Simulation summary

| Formula | Space group | System | Functional | Remark | Result | observed |
|---|---|---|---|---|---|---|
| monoclinic Na5AuBr3Cl | Cm, no. 8 | - | SCAN | doubtful: it includes the strain energy of another functional's geometry | ΔE_f -1.58 eV per atom | - |
| CuRhF6 | P-31c | - | r²SCAN+D3(BJ) | - | largest on-site spin moment 1.003 Bohr magnetons | - |
| SrCu2As2 | P4/nmm | (100) surface, 8.5 Å film | DFT-PBEsol | - | E_vac − E_F 4.06 eV | - |
| rhombohedral Ag3AuSe2 (silver gold selenide) | R32, no. 155 | (10-10) surface, slab thickness = 6.3 Å | DFT-r2SCAN | doubtful: it includes the strain energy of another functional's geometry | E_surf 0.26 J m⁻² | - |
| hexagonal ordered AlP0.5As0.5 | P-6m2, no. 187 | (11-20) surface, slab thickness = 5.5 Å | DFT (LDA) | doubtful | electronic DOS in a window of about ±0.2 eV centered on the Fermi energy 0.201 states/eV per atom | - |
| rhombohedral Zr3NbC2N2 | R-3m, no. 166 | - | HSE12 | - | computed electronic band gap 0.00 eV | - |
| Ca2MgRuO6 | C2/m | - | DFT-HSE06 | doubtful: the average over energy may be far from the value at the Fermi level itself, and can even change the other way | electronic DOS in a window of about ±0.4 eV centered on the Fermi energy 0.040 states/eV per atom; degree of spin polarisation around E_F 94.64 % | - |
| orthorhombic Sc2ZrNiAu2Al3 | Amm2, no. 38 | - | DFT-PBEsol | - | bulk modulus 127 GPa | - |
| tetragonal Ta-Cu-Zn compound TaCu2Zn3 | P4/mmm, no. 123 | (110) surface, slab thickness = 8.0 Å | DFT-r2SCAN | - | E_vac − E_F 4.43 eV | - |
| cubic KCuF3 | - | neutral hydrogen interstitial, 40-atom cell, μ_i = μ_i(pure element) | r²SCAN+D4 | - | ΔE_f 2.72 eV | - |
| alpha-Zn3V2O8 | - | lead atom occupying a vanadium lattice site, 1/4 substitution | DSH | - | computed largest energy gap near the Fermi level 1.742 eV; computed energy gap between occupied and unoccupied states 1.006 eV; total spin moment m_s of the cell 1 Bohr magnetons; largest on-site spin moment 0.484 Bohr magnetons | undoped Zn3V2O8 (Cmce): band gap = 2.96 eV (powder, UV-vis absorption edge with integrating sphere) |
| LaIrZn | P31m | Al substituting for Zn, 1 in 9 | mBEEF | doubtful: it includes the strain energy of another functional's geometry | substitution energy -0.84 eV | - |